DFT results

Calculations on Al2In2N3P in Cm (+0.5% uniaxial strain along [001]) with r2SCAN+D3(BJ)-ATM yield a volume of 15.0 A^3/atom.

Calculations on L12 Ni3Sn in Pm-3m with GGA-PBEsol yield a volume of 12.4 A^3/atom. In the lab, it shows a volume of 13.03 Å³/atom (diffraction).

Calculations on Cu4NiCo in P2/m with r²SCAN yield a volume of 11.2 A^3/atom.

With r²SCAN, we obtain for WNb in Pm-3m a volume of 16.8 A^3/atom.

With HSE, we obtain for Ti3MoCuNi in I4/mmm a volume of 14.5 A^3/atom.

Calculations on W3TiCN3 in Pmm2 with r²SCAN yield a volume of 10.1 A^3/atom.

Calculations on CaTlO6I in P312 with r2SCAN+D3(BJ)-ATM yield a volume of 14.0 A^3/atom.

With N12, we obtain for Sn2ScLiO6 in R3 (-1.2% uniaxial strain along [0001]) a volume of 11.3 A^3/atom.